With r²SCAN+U, we obtain for the (110) surface plane of cubic potassium hexafluoromanganate(IV) (outermost layer 2 F, subsurface K₂MnF₂, from the bulk band edges) an electron affinity (EA) of 4.92 eV. Calculations on the (100) surface plane of Ba₂P₇Cl in P2₁/m (outermost layer Cl, subsurface Ba and 2 P, from the bulk band edges) with HSE06 yield an electron affinity (EA) of 3.06 eV. With HSE06, we obtain for the (010) surface plane of Ba₂Cu₂HfSe₅ in C2/m (outermost layer Ba₂Cu₂HfSe₅, subsurface Ba₂Cu₂HfSe₅, from the bulk band edges) an electron affinity (EA) of 3.52 eV. With r2SCAN, we obtain for the (010) surface plane of orthorhombic barium disilicide (outermost layer Si, subsurface Ba₂Si₂, from the bulk band edges) an electron affinity (EA) of 2.93 eV. As measured, BaSi2 (Pnma) has an electron affinity of 3.2 eV (film). With r2SCAN, we obtain for the (001) surface plane of Cu₂Al₂SeS₃ in C2 (outermost layer Cu, subsurface Se, from the bulk band edges) an electron affinity (EA) of 3.27 eV. Calculations on the (001) surface of AgAuF4 in I4/mcm (ending in half a plane of Au over 2 F, from the bulk band edges) with HSE06 yield an electron affinity (EA) of 5.91 eV. With HSE06, we obtain for the (102̄) surface plane of hafnium selenite (Hf(SeO₃)₂) in P2₁/c (outermost layer O, subsurface O and O, from the bulk band edges) an electron affinity (EA) of 3.29 eV. Calculations on the (101̄) surface plane of Ca₂Bi₂O₂S₃ in C2/m (outermost layer Ca, subsurface O, from the bulk band edges) with r2SCAN yield an electron affinity (EA) of 2.41 eV. Calculations on the (001) surface plane of CaMgGe₂O₆ in C2/c (outermost layer O, subsurface O, O and Ge, from the bulk band edges) with r2SCAN yield an electron affinity (EA) of 2.42 eV. With HSE06, we obtain for the (111) surface plane of Sr₂CaSnTe₄ in P2/m (outermost layer Sr₂CaSnTe₄, subsurface Sr₂CaSnTe₄, from the bulk band edges) an electron affinity (EA) of 2.34 eV. Calculations on the (0001) surface plane of TbH₂Br in R3̄m (outermost layer Br, subsurface Tb, from the bulk band edges) with HSE06 (remark: 4f levels left out) yield an electron affinity (EA) of 3.20 eV. Calculations on the (010) surface of C26H22Bi2Br6S4 in P-1 (ending in H over H, C, H, H, CHS, 2 C (out of C2Br) and C, from the bulk band edges) with r²SCAN+rVV10 yield an electron affinity (EA) of 2.90 eV. With HSE06, we obtain for the (010) surface plane of Sr₂Si₅N₈ in Pmn2₁ (outermost layer Si, subsurface 2 N, from the bulk band edges) an electron affinity (EA) of 0.36 eV. With HSE06, we obtain for the (10-11) surface of Ca4NiO6 in R-3c (ending in O over 2 Ca, from the bulk band edges) an electron affinity (EA) of 1.84 eV. Calculations on the (102) surface plane of Cu₄CdZnSn₂S₈ in P4̄2m (outermost layer Cu₂CdSnS₄, subsurface S, from the bulk band edges) with HSE06 yield an electron affinity (EA) of 4.75 eV. With r²SCAN+U, we obtain for the (010) surface plane of BaMnP₂O₇ in P2₁/c (outermost layer P, subsurface O, from the bulk band edges) an electron affinity (EA) of 1.13 eV.